Calculated properties

Experimentally, SnTe (Fm-3m) has a volume of 31.45 Å³/atom (diffraction).
Task: estimate the DFT-LDA result for SnTe (R3m).
Answer: cell volume per atom 30.8 A^3/atom

Task: estimate the SevenNet-l3i5 (machine-learned potential) result for ordered Ba0.5Ca0.5HgAl (P-3m1).
Answer: cell volume per atom 28.2 A^3/atom

Q: What does r²SCAN give for BaSrCaFeSe6 (F-43m)?
A: The cell volume per atom is 27.5 A^3/atom.

Task: estimate the GGA-PBEsol result for ordered Ge0.25Si0.75 (P2/m).
Answer: cell volume per atom 20.6 A^3/atom

Task: estimate the SevenNet-0+D3(BJ) (machine-learned potential) result for Be3PbS3Se (P3m1).
Answer: cell volume per atom 17.8 A^3/atom

Task: estimate the GGA-PBEsol result for ordered Al1.5Ga0.5NAs (Cmm2).
Answer: cell volume per atom 15.8 A^3/atom

Measurements on Ba3Nb2O8 (R-3m) find a volume of 17.29 Å³/atom (diffraction).
Task: estimate the HSE result for palmierite-type Ba3Nb2O8.
Answer: cell volume per atom 17.5 A^3/atom

Q: What does HSE06+D3(BJ) give for SnPtS3Se (Pm)?
A: The cell volume per atom is 20.3 A^3/atom.

Q: What does HSE give for Sc4RuCo (I422)?
A: The cell volume per atom is 19.2 A^3/atom.

Task: estimate the GGA-PBEsol result for CdHg4S4Se (R3m).
Answer: cell volume per atom 25.9 A^3/atom

Task: estimate the r²SCAN result for Y2C3N6 (C2/m) (-1.2% biaxial strain in the (001) plane).
Answer: cell volume per atom 12.5 A^3/atom

Task: estimate the GGA-PBEsol result for ordered InP0.8Sb0.2 (Imm2).
Answer: cell volume per atom 27.0 A^3/atom

Task: estimate the DFT-LDA result for Ag2ZnSiSSe3 (Cm) (-2.4% biaxial strain in the (100) plane).
Answer: cell volume per atom 21.5 A^3/atom

Q: What does GGA-PBEsol give for Co2PdAl3 (P-3m1)?
A: The cell volume per atom is 12.3 A^3/atom.

Task: estimate the GGA-PBEsol result for Zr4ZnAg3In4 (Imm2).
Answer: cell volume per atom 19.7 A^3/atom

Q: What does HSE give for Ag2Cu3 (C2/m)?
A: The cell volume per atom is 14.5 A^3/atom.